When TlBa2TaO6 [Fm-3m] is calculated with hybrid DFT (HSE06), the mean atomic volume is 14.9 Å^3/atom. When AuNaS2 [P4/mbm, No. 127] is calculated with DFT (r2SCAN), the mean atomic volume is 21.6 Å^3/atom. As measured, CuSrN (Pnma) has a volume of 17.92 Å³/atom (diffraction). When CuSrN [P42/mmc, No. 131] is calculated with DFT (r2SCAN), the mean atomic volume is 17.3 Å^3/atom. When GaInS2 [C2/c, No. 15] is calculated with r2SCAN+rVV10, the mean atomic volume is 23.7 Å^3/atom.